First-principles data

Y4NiGa3 [Imm2, no. 44] (lattice fixed to that of Y4PtGa3) was studied in HSE06 hybrid DFT, where its theoretical energy gap equals 0.00 eV.
W3GaC2 [P63/mmc, no. 194] (pressure: 12 GPa) was studied in MS2, where its theoretical energy gap equals 0.00 eV.
tetragonal PbO (+2% axial strain along [110] at fixed cross-section) was studied in PBE0-1/3, where its theoretical energy gap equals 3.16 eV. In the lab, unstrained PbO (litharge (α, tetragonal), P4/nmm) shows a band gap of 1.9 eV.
Within DFT (PBEsol), Hf3Zr3GeSi2 [P-62m, no. 189] (lattice fixed to that of Hf3Ti3GeSi2) is found to have a theoretical energy gap of 0.00 eV.
Within HSE06 hybrid DFT, AgZnTe2 [I-42d] (+1.5% uniaxial strain along [110]) is found to have a theoretical energy gap of 0.00 eV.
NbCuAl [Imma] (on the lattice of ZrCuAl) was studied in r2SCAN meta-GGA, where its theoretical energy gap equals 0.00 eV.
Within r2SCAN meta-GGA, Cs2SnClBr5 [I4mm, no. 107] is found to have a theoretical energy gap of 1.91 eV.
HfCo4Ge3 [I4/mmm, no. 139] was studied in HSEsol (remark: doubtful: it relaxed to a cell whose proportions differ from the given one's by over 8%), where its theoretical energy gap equals 0.00 eV.
Within r2SCAN meta-GGA, Cd2GeSiN4 [I-4] is found to have a theoretical energy gap of 1.70 eV.
Ga3Al2P2Sb3 [I-4m2, no. 119] (sheared by +3% between the [110] and [001] axes) was studied in HSE06 hybrid DFT, where its theoretical energy gap equals 0.91 eV.
Eu2MgZnAl6 [C222, no. 21] (+3% biaxial (100) strain at constant perpendicular cell length) was studied in HSE06 hybrid DFT, where its theoretical energy gap equals 0.00 eV.
TaO2 [Fm-3m] was studied in HSE06 hybrid DFT, where its theoretical energy gap equals 0.00 eV. In the lab, TaO2 (P42/mnm) shows a band gap of 0.3 eV (film, spectroscopic ellipsometry).
Within HSE06 hybrid DFT, Hf3NbO8 [Cmmm] (+1% uniaxial strain along [001]) (remark: doubtful: a missing or small moment may come from starting with too little spin, or none) is found to have a theoretical energy gap of 0.00 eV.
Within HSE12s, Mn2Fe3Ge [P63/mmc, no. 194] is found to have a theoretical energy gap of 0.00 eV.
Within r²SCAN+rVV10, TiSnS2Se2 [C2/m, no. 12] is found to have a theoretical energy gap of 0.00 eV.
Within rVV10, C18H10F3NO6S4 [P-1, no. 2] (pressure: 1 GPa) is found to have a theoretical energy gap of 0.91 eV.